Simulation summary

| Compound | Space group | Case | Functional | Result | expt. |
|---|---|---|---|---|---|
| KZnP (11-20) surface | P6_3/mmc, No. 194 | t_film = 10.1 Å | r2SCAN | calculated minimum direct band gap 1.663 eV | - |
| Ra2SrPo3 | P-3m1, No. 164 | - | HISS | calculated minimum direct band gap 2.556 eV; harmonic average of the effective mass of holes over crystal directions 0.349 m0 | - |
| RhTaO4 | P2/c, No. 13 | - | HSE06 | calculated minimum direct band gap 2.542 eV | - |
| ordered NaIn0.5Ga0.5Se2 (100) surface | I-4, No. 82 | t_film = 10.1 Å | r2SCAN | calculated minimum direct band gap 1.898 eV | - |
| CaMg2S3 (010) surface | Immm, No. 71 | t_film = 5.4 Å | HISS | calculated minimum direct band gap 4.667 eV | - |
| fluorite calcium difluoride (311) surface | - | t_film = 9.8 Å | HSE06 | calculated minimum direct band gap 7.736 eV | bulk CaF2 (Fm-3m): smallest direct gap = 12.1 eV (far-UV reflectance) |
| Ba2CdP2 (100) surface | Cmc2_1, No. 36 | t_film = 8.9 Å | HSE06 | calculated minimum direct band gap 1.174 eV | - |
| CaTiO3 (calcium titanium trioxide) | R-3, No. 148 | - | LDA | calculated minimum direct band gap 3.698 eV | CaTiO3 (orthorhombic perovskite, Pnma): smallest direct gap = 3.5 eV (Gamma-Gamma, approximate) |
| LaFAt2 | R3m, No. 160 | - | HSE12s | calculated minimum direct band gap 3.105 eV | - |
| K2S2O5 | P2_1/m, No. 11 | - | HSE06 | calculated minimum direct band gap 4.923 eV | - |
| HfZrSSe3 | Cm | sheet, 2 layers | HISS | calculated minimum direct band gap 1.620 eV | - |
| HfS (hafnium monosulfide) | I4_1md, No. 109 | (110) face, t_film = 8.3 Å | HISS | calculated minimum direct band gap 0.297 eV | - |